[DFT-r2SCAN] Ga3AlMg10Ca2 (C2, no. 5): V/N = 23.2 Å³ per atom
[MACE-MPA-0 (machine-learned potential)] epsilon-iron monosilicide (P2_13, no. 198): V/N = 10.7 Å³ per atom
[r2SCAN+D3(BJ)-ATM] Sn2TaSSe5 (Cm, no. 8): V/N = 25.5 Å³ per atom
[DFT-r2SCAN] Sc2Te (I4/mmm, no. 139): V/N = 22.6 Å³ per atom
[MACE-MPA-0 (machine-learned potential)] PdNb2 (I4/mcm, no. 140): V/N = 17.6 Å³ per atom
[rev-vdW-DF2] Bi3SbSe2Te4 (Cm, no. 8): V/N = 32.2 Å³ per atom
[OFR2] AuRb2K3O2Te (P-4m2, no. 115): V/N = 30.7 Å³ per atom
[PET-OMat-S (machine-learned potential)] Pb4SnS5 (I4/m): V/N = 26.6 Å³ per atom
[HISS] HfTiNiSi2 (Pmc21): V/N = 14.4 Å³ per atom
[DFT-PBEsol] silver gallium sulfide (Pmn2_1, no. 31): V/N = 21.5 Å³ per atom [experimental value: AgGaS2 (I-42d): volume = 21.30 Å³/atom (diffraction)]
[PET-OMAD-S (machine-learned potential)] Hg3Pb3SeS5 (Cm, no. 8): V/N = 27.0 Å³ per atom
[DFT-HSE06] Al3ScAs4S16 (I-4, no. 82): V/N = 25.4 Å³ per atom
[PET-OMat-S (machine-learned potential)] Al6Cu (R-3, no. 148): V/N = 15.6 Å³ per atom
[DFT-PBEsol] UNI (P4/nmm, no. 129): V/N = 23.1 Å³ per atom [experimental value: volume = 24.43 Å³/atom (diffraction)]
[DFT-PBEsol] Hf5CN4 (C2/m): V/N = 11.6 Å³ per atom
[PET-OMat-S (machine-learned potential)] LaAuSi (P-6m2): V/N = 23.5 Å³ per atom
[PET-MAD-S 1.6 (machine-learned potential)] Ge3Sn3Si2 (Cm, no. 8): V/N = 26.4 Å³ per atom
[PET-OMat-S (machine-learned potential)] Ba2RbCsAsSb (P4mm, no. 99): V/N = 49.9 Å³ per atom
[DFT-PBEsol] Ga2PtY2 (C2/m, no. 12): V/N = 20.8 Å³ per atom
[DFT-HSE06] SnHgTl2S4 (C2, no. 5): V/N = 28.4 Å³ per atom
[DFT-r2SCAN] Hf3TaO (R-3m): V/N = 17.3 Å³ per atom
[EAM (force field)] Pt4Co2Fe3 (C2/m, no. 12): V/N = 12.6 Å³ per atom
[DFT-r2SCAN] MnGaB (Cmmm): V/N = 10.8 Å³ per atom
[HISS] GaAlAg4Y6 (C2/m, no. 12): V/N = 24.1 Å³ per atom